ThPt2Si2 (P4/nmm): theory against experiment

Lattice constant c. Calculations give 9.803 Å with r²SCAN. In the lab it is 9.784 Å (diffraction).

Lattice constant a. Calculations give 4.276 Å with r²SCAN. In the lab it is 4.255 Å (diffraction).